Formula, Symmetry, System, Theory, Remark, Result, experiment
Ta2W3Zn, P4/nmm, -, DFT (r2SCAN), the magnetic order is undecided, total magnetic moment per atom 0.1 μB per atom, -
α-TiNI, -, -, hybrid DFT (HSE06), -, theoretical energy gap 0.4 eV, -
Zn2FeRu(P2O7)2, P-1, -, r²SCAN+rVV10, -, ρ 4.37 g/cc; formation energy with respect to competing phases 74 meV atom⁻¹; E_coh per atom 5.17 eV/atom, -
Cs2Cu2SnSe2S2, C2/m, -, r²SCAN+rVV10, -, ρ 5.06 g/cc; formation energy with respect to competing phases 18 meV atom⁻¹; E_coh per atom 3.58 eV/atom, -
V17Si40, C222, -, DFT (r2SCAN), -, V/N 13 A^3/atom, -
TiPt2Cd, I4/mmm, (112) surface, RPBE, "on (112), next to Ti", RPBE activation energy for H2 dissociation from the gas phase 0.33 eV; RPBE energy of the H2 dissociation transition state relative to the gas-phase molecule and clean surface 0.33 eV, -
(150)-oriented PtGa3 surface, Cmcm, -, DFT (r2SCAN), -, work function Φ 4.3 eV, -
Y2Zr2O7, Fd-3m, -, DFT (r2SCAN), without LO-TO splitting, highest-frequency Γ mode without LO–TO splitting 778 cm^-1, -
AgNi2O4, P2/m, (111) surface, DFT (r2SCAN), -, work function Φ 5.7 eV, -
ordered Ga1.5Al0.5O3, P-1, -, hybrid DFT (HSE06), -, theoretical energy gap 4.6 eV, "Ga1.5Al0.5O3 (alloy, monoclinic beta, C2/m): band gap = 5.15 eV (film, XPS energy loss onset)"
AlGeTe, P63mc, -, vdW-DF3-opt2, -, total magnetic moment per atom 0.0 μB per atom, -
orthorhombic BaI2, Pnma, -, hybrid DFT (HSE06), -, theoretical direct gap Eg^dir 4.43 eV; theoretical band gap in the presence of spin-orbit coupling 4.06 eV; ρ 4.99 g/cc; formation energy with respect to competing phases 8 meV atom⁻¹, density = 5.1 g/cm³ (298 K)